Computed values

Crystal; Symmetry; System; experiment; Functional; Result
Ir2RhCo; No. 123; -; -; r²SCAN; "ρ_calc 17.08 g/cc; cohesive energy per atom 6.05 eV atom⁻¹; total DOS at the Fermi energy 0.904 per eV per atom"
SrSb2Te4; No. 152; -; -; r2SCAN+rVV10; "ρ_calc 5.27 g/cc; decomposition energy ΔE_d (compound minus competing phases) 53 meV atom⁻¹; cohesive energy per atom 3.13 eV atom⁻¹"
Re4La2BaO12; No. 38; -; -; HSE06; "ρ_calc 9.03 g/cc; decomposition energy ΔE_d (compound minus competing phases) 97 meV atom⁻¹"
Co2GeTe5; P2/m; -; -; r2SCAN+rVV10; "ρ_calc 7.06 g/cc; decomposition energy ΔE_d (compound minus competing phases) 6 meV atom⁻¹; cohesive energy per atom 3.48 eV atom⁻¹; total DOS at the Fermi energy 0.06 per eV per atom"
Nb3Hf5; No. 51; -; -; r²SCAN; "ρ_calc 11.71 g/cc; decomposition energy ΔE_d (compound minus competing phases) 36 meV atom⁻¹; cohesive energy per atom 6.35 eV atom⁻¹; total DOS at the Fermi energy 0.95 per eV per atom"
RuCrO5; No. 2; -; -; r2SCAN+rVV10; "ρ_calc 4.69 g/cc; decomposition energy ΔE_d (compound minus competing phases) 60 meV atom⁻¹; cohesive energy per atom 4.97 eV atom⁻¹; total DOS at the Fermi energy 0.13 per eV per atom"
Sc2Te3 (scandium sesquitelluride); No. 62; -; "Sc2Te3 (hexagonal): density 5.29 g/cm³ (298 K); Sc2Te3 (phase not stated): cohesive energy 4.38 eV per atom (heats of formation)"; r2SCAN+rVV10; "ρ_calc 5.55 g/cc; cohesive energy per atom 4.54 eV atom⁻¹"
Mg3SbP; No. 160; -; -; r2SCAN+rVV10; "ρ_calc 2.96 g/cc; decomposition energy ΔE_d (compound minus competing phases) 36 meV atom⁻¹; cohesive energy per atom 2.97 eV atom⁻¹"
Ru6Si; No. 176; -; -; r²SCAN; "ρ_calc 11.29 g/cc; decomposition energy ΔE_d (compound minus competing phases) 140 meV atom⁻¹; cohesive energy per atom 6.11 eV atom⁻¹; total DOS at the Fermi energy 1.06 per eV per atom"
TiAlN; No. 156; -; -; r²SCAN; "ρ_calc 3.98 g/cc; decomposition energy ΔE_d (compound minus competing phases) 163 meV atom⁻¹; cohesive energy per atom 5.60 eV atom⁻¹; total DOS at the Fermi energy 0.41 per eV per atom"
Ag5S3; No. 87; no spin; -; r2SCAN+rVV10; "ρ_calc 6.60 g/cc; cohesive energy per atom 3.17 eV atom⁻¹; total DOS at the Fermi energy 0.011 per eV per atom"
ScSr2O3; No. 71; -; -; r²SCAN; "ρ_calc 4.63 g/cc; decomposition energy ΔE_d (compound minus competing phases) 85 meV atom⁻¹; cohesive energy per atom 5.72 eV atom⁻¹; total DOS at the Fermi energy 0.09 per eV per atom"
TaFe3Ir4Sb4; P-43m; -; -; r²SCAN; "ρ_calc 11.62 g/cc; decomposition energy ΔE_d (compound minus competing phases) 160 meV atom⁻¹; cohesive energy per atom 5.30 eV atom⁻¹; total DOS at the Fermi energy 0.29 per eV per atom"
La2O3 (lanthanum sesquioxide); No. 132; no spin; "La2O3 (P-3m1): cohesive energy 7.03 eV per atom (with the zero-point motion left in, extrapolated to 0 K, from enthalpies of formation and atomisation); La2O3 (hexagonal, P-3m1): density 6.51 g/cm³ (X-ray)"; r²SCAN; "ρ_calc 5.59 g/cc; cohesive energy per atom 6.78 eV atom⁻¹"
VSnPt2Se6; No. 11; -; -; r2SCAN+rVV10; "ρ_calc 7.74 g/cc; decomposition energy ΔE_d (compound minus competing phases) 72 meV atom⁻¹; cohesive energy per atom 4.24 eV atom⁻¹; total DOS at the Fermi energy 0.26 per eV per atom"
SnYNa; No. 129; -; -; r²SCAN; "ρ_calc 4.54 g/cc; decomposition energy ΔE_d (compound minus competing phases) 67 meV atom⁻¹; cohesive energy per atom 3.36 eV atom⁻¹; total DOS at the Fermi energy 0.31 per eV per atom"
HfGe2N4; Pnma; -; -; r²SCAN; "ρ_calc 7.33 g/cc; decomposition energy ΔE_d (compound minus competing phases) 54 meV atom⁻¹; cohesive energy per atom 5.43 eV atom⁻¹"
Ti5N4; I4/m; -; -; r²SCAN; "ρ_calc 5.19 g/cc; decomposition energy ΔE_d (compound minus competing phases) 13 meV atom⁻¹; cohesive energy per atom 6.54 eV atom⁻¹; total DOS at the Fermi energy 0.47 per eV per atom"
Ta2ON2; No. 73; -; -; r²SCAN; "ρ_calc 11.57 g/cc; decomposition energy ΔE_d (compound minus competing phases) 367 meV atom⁻¹; cohesive energy per atom 7.15 eV atom⁻¹; total DOS at the Fermi energy 0.37 per eV per atom"
BiAlMnSc2; No. 63; -; -; r2SCAN+rVV10; "ρ_calc 6.13 g/cc; decomposition energy ΔE_d (compound minus competing phases) 63 meV atom⁻¹; cohesive energy per atom 4.16 eV atom⁻¹; total DOS at the Fermi energy 0.45 per eV per atom"
Th3Mn9Fe2B4; P6/mmm; -; -; r²SCAN; "ρ_calc 8.85 g/cc; decomposition energy ΔE_d (compound minus competing phases) 66 meV atom⁻¹; cohesive energy per atom 4.64 eV atom⁻¹; total DOS at the Fermi energy 0.73 per eV per atom"
Pt2Ir3P2; No. 59; -; -; r2SCAN+rVV10; "ρ_calc 16.83 g/cc; decomposition energy ΔE_d (compound minus competing phases) 10 meV atom⁻¹; cohesive energy per atom 6.42 eV atom⁻¹; total DOS at the Fermi energy 0.35 per eV per atom"
FeBiCaO4; No. 7; -; -; r2SCAN+U; "ρ_calc 6.13 g/cc; decomposition energy ΔE_d (compound minus competing phases) 62 meV atom⁻¹"
WAlAuO6; No. 13; -; -; r²SCAN; "ρ_calc 7.27 g/cc; decomposition energy ΔE_d (compound minus competing phases) 71 meV atom⁻¹; cohesive energy per atom 5.47 eV atom⁻¹"